compound & symmetry & system & functional & remark & result & expt. \\
\hline
NaTaO$_2$ & P6$_3$/mmc & - & r²SCAN & - & low-frequency dielectric constant 10 & - \\
Cs4AuI2Cl & P2/m & - & r²SCAN & - & average distance from I to its 6 nearest neighbors 3.850 Å & - \\
ordered Ba$_{0.5}$Sr$_{0.5}$Ni$_2$ & Immm & - & HSE06 & without LO-TO splitting & highest Γ-point phonon frequency 256 cm⁻¹ & - \\
Sn$_3$S$_4$Se$_2$ & C2/m & - & rVV10 & without LO-TO splitting & highest Γ-point phonon frequency 294 cm⁻¹ & - \\
InGa$_2$BSb$_4$ & Pm & - & PBEsol & doubtful: the average over energy may be far from the value at the Fermi level itself, and can even change the other way & N(E) within ~0.2 eV of E$_F$ 0.068 states/eV per atom & - \\
CsGaTe$_2$ & C2/c & keeping the CsGaSe$_2$ lattice & HSE06 & - & theoretical direct gap E$_g$,dir 2.023 eV & - \\
BeZn3O4 & I-42m & at 2.5 GPa & optB86b-vdW+U & - & theoretical band gap 2.2 eV & - \\
K2ScF5 & P4/mmm & - & r2SCAN+D3(BJ)-ATM & doubtful & harmonic mean of the directional hole effective masses 4.103 m_0 & - \\
Ru$_4$NiPdAl$_4$ & Amm2 & - & PBEsol & - & N(E) within ~0.4 eV of E$_F$ 1.036 states/eV per atom; max. Γ phonon freq. (computed cell) 371.1 cm⁻¹ & - \\
ScIn$_2$Al & P4/mmm & keeping the YIn$_2$Al lattice & HSE06 & - & N(E) within ~0.2 eV of E$_F$ 0.510 states/eV per atom & - \\
boron nitride (BN) & Fm$\bar{3}$m & - & AFQMC & - & mean atomic volume 5 A^3/atom & BN (F-43m): volume = 5.91 Å³/atom (diffraction) \\
Pd & Cmcm & - & r²SCAN & - & N(E) within ~0.4 eV of E$_F$ 1.782 states/eV per atom & - \\